Simulation summary

Crystal & Symmetry & System & Functional & Remark & Result & expt. \\
\hline
YGaAlN3 & Cc & - & DFT-PBE & - & energy difference ΔE with respect to the Cm arrangement having 57% dissimilar-atom pairs -2.361 meV per atom & - \\
CrSb$_{2}$ (chromium diantimonide) & Fdd2, No. 43 & under biaxial strain of -3% in the (010) plane & DFT-PBE & - & maximum first-shell Sb–neighbour separation r$_{max}$ 2.884 angstrom; (010) out-of-plane strain 1.638 % & - \\
ordered Sn$_{0.25}$Ge$_{0.75}$S & Pm, No. 6 & uniaxial [100] strain of -0.5% & DFT-PBEsol & - & unit cell dimension a 3.883 angstrom; lattice constant b 7.718 angstrom; unit-cell parameter c 5.509 angstrom; crystallographic density D$_{x}$ 4.676 g cm⁻³; average nearest-neighbor distance 2.556 angstrom; shortest Ge–X distance (X in the first shell) 2.498 angstrom & - \\
3C-carborundum & F-43m, No. 216 & under biaxial strain of -2% in the (111) plane & GFN1-xTB (tight binding) & - & calculated lowest direct bandgap 3.755 eV & unstrained SiC (cubic, F-43m): smallest direct gap = 6.0 eV (300 K) \\
CdS (cadmium(II) sulfide) & P6$_{3}$mc, No. 186 & using the CdSe cell parameters & DFT-PBE & - & lowest zone-centre optic mode frequency (negative when imaginary) 49.33 cm^-1 & - \\
awaruite (Ni$_{3}$Fe) & - & under biaxial strain of +2% in the (001) plane & DFT-PBEsol & - & volume per atom 10.8 A^3/atom & unstrained Ni3Fe (Pm-3m): volume = 11.14 Å³/atom (diffraction) \\
Bi1 Ca1 F1 Mg1 & P4/nmm, No. 129 & - & PET-MAD-S 1.6 (machine-learned potential) & - & bulk modulus B$_{0}$ 47 GPa & - \\
ordered InP$_{0.25}$As$_{0.75}$ & P-43m, No. 215 & - & PET-OMat-S (machine-learned potential) & without LO-TO splitting & highest phonon wavenumber at q = 0 (without LO–TO splitting) 278 cm^-1 & - \\
Nb2 Ti7 & P-6m2, No. 187 & - & PET-OMat-S (machine-learned potential) & - & elastic constant C$_{44}$ 22.35 GPa & - \\
BCl$_{3}$ (boron(III) chloride) & P6$_{3}$/m, No. 176 & - & DFT-r2SCAN & - & crystallographic density D$_{x}$ 2.003 g cm⁻³; average nearest-neighbor distance 2.169 angstrom; unit cell dimension a 8.815 angstrom; unit-cell parameter c 2.886 angstrom; mean B-site bond distance (CN = 9) 2.542 angstrom & a = 6.08, c = 6.55 Å (BCl3 type, 108 K); BCl3 (hexagonal, P63): density = 1.8 g/cm³ (calculated from unit cell) \\
ordered SnSi$_{1.5}$Ge$_{0.5}$C$_{2}$ & Cm, No. 8 & ε$_{biax}$ = +3% in the (001) plane, all other strains zero & DFT-r2SCAN & - & energy relative to the unstrained structure 26.52 meV per atom; mean in-plane stress (negative in compression) 8.933 GPa & - \\
Ge3SiO8 & C2 & +0.8% biaxial strain in the (010) plane & DFT-PBE & - & unit cell dimension a 7.263 angstrom; lattice constant b 7.170 angstrom; unit-cell parameter c 7.261 angstrom; crystallographic density D$_{x}$ 3.285 g cm⁻³; average nearest-neighbor distance 1.709 angstrom; shortest Si–X distance (X in the first shell) 1.635 angstrom & - \\
ordered AlSb$_{0.75}$P$_{0.25}$ & P-43m, No. 215 & under biaxial strain of -2% in the (001) plane & DFT-PBEsol & - & crystallographic density D$_{x}$ 3.980 g cm⁻³; average nearest-neighbor distance 2.500 angstrom; shortest Al–X distance (X in the first shell) 2.421 angstrom; maximum first-shell Al–neighbour separation r$_{max}$ 2.633 angstrom; (001) out-of-plane strain 1.977 % & - \\
zinc-blende indium monoantimonide & F-43m, No. 216 & uniaxial [001] strain of -0.5% & DFT-PBE & - & energy relative to the unstrained structure 0.080 meV per atom; uniaxial stress (tension positive) -0.153 GPa & - \\
Ge8 Nb1 Ta2 W1 & Pmmm, No. 47 & - & DFT-PBEsol & - & volume per atom 15.6 A^3/atom & - \\
ordered Ge$_{0.75}$Si$_{1.25}$C & Pm, No. 6 & under biaxial strain of -0.8% in the (100) plane & DFT-PBE & - & electronic density of states near the Fermi level (within about 0.4 eV) 0.180 states/eV per atom; mean in-plane stress (negative in compression) -1.466 GPa & - \\
YbSnWO6 & P4mm & at 9 GPa & DFT-PBEsol & - & volume per atom 12.7 A^3/atom & - \\
Pt1 Se4 Zr1 & P-3m1, No. 164 & - & DFT (LDA) & doubtful: it includes the strain energy of another functional's geometry & formation enthalpy -0.87 eV atom⁻¹ & - \\
Na2TaVO6 & P4/mmm & - & DFT-r2SCAN & - & magnetic moment per atom 0.00 μB/atom & - \\
Cu2 O4 Ti1 & Fd-3m, No. 227 & under 10 GPa pressure & DFT-PBEsol & - & unit cell dimension a 8.205 angstrom; crystallographic density D$_{x}$ 5.747 g cm⁻³; average nearest-neighbor distance 1.881 angstrom; mean Cu-site bond distance (CN = 6) 2.024 angstrom & - \\
WO$_{3}$ (tungstic oxide) & Pm-3m, No. 221 & under biaxial strain of +0.5% in the (001) plane & HSE06@PBE & - & calculated E$_{g}$ 2.18 eV & unstrained WO3 (P21/c): band gap = 2.75 eV (crystalline) \\
Ge1 Si1 Sn1 & C2/m, No. 12 & under biaxial strain of -0.5% in the (001) plane & DFT (LDA) & - & electronic density of states near the Fermi level (within about 0.2 eV) 0.057 states/eV per atom; energy relative to the unstrained structure 0.521 meV per atom; mean in-plane stress (negative in compression) -0.676 GPa & - \\
cubic caesium lead bromide & Pm-3m, No. 221 & - & GLLB-SC & - & orientationally averaged effective hole mass (harmonic average) 0.201 m₀ & CsPbBr3 (Pnma): hole mass = 0.24 m_e (single crystal, angle-resolved photoelectron spectroscopy) \\
HfTiS4 & - & sheet & WC & - & calculated lowest direct bandgap 0.416 eV & - \\
Ru7Ir3 & P3m1 & - & MACE-MPA-0 (machine-learned potential) & - & volume per atom 14.0 A^3/atom & - \\
La1 N2 O1 Ta1 & Fmmm, No. 69 & uniaxial [010] strain of +1% & DFT-PBE & doubtful & CBM effective mass 0.37 m₀ & - \\
WS$_{2}$ (tungsten(IV) sulfide) & P6$_{3}$/mmc, No. 194 & using the WSe$_{2}$ cell parameters & rVV10 & - & lowest zone-centre optic mode frequency (negative when imaginary) 12.67 cm^-1 & - \\
Co1 Ge5 O14 Sr3 & P321, No. 150 & - & PBE+U & - & unit cell dimension a 8.350 angstrom; unit-cell parameter c 5.244 angstrom & - \\
Ir5 Ni1 Ti4 & P4/mmm, No. 123 & - & DFT-PBE & - & volume per atom 14.7 A^3/atom & - \\
ZnSO$_{4}$ (anhydrous zinc sulfate) & F-43m, No. 216 & - & r2SCAN+rVV10 & - & calculated E$_{g}$ 5.23 eV & - \\
ordered Mg$_{0.5}$Zn$_{0.5}$Bi$_{2}$O$_{6}$ & Pm, No. 6 & - & HSE03 & - & calculated E$_{g}$ 0.79 eV & - \\
Al2 Li1 Pt1 & Fm-3m, No. 225 & - & DFT-PBEsol & - & electronic density of states near the Fermi level (within about 0.2 eV) 0.240 states/eV per atom; average Fermi velocity 10.01 10⁵ m/s & - \\